Calculated properties

Experiment gives AlN (P63mc) a volume of 10.43 Å³/atom (diffraction).
Task: estimate the SevenNet-0 (machine-learned potential) result for zinc-blende AlN.
Answer: mean atomic volume 11 A^3/atom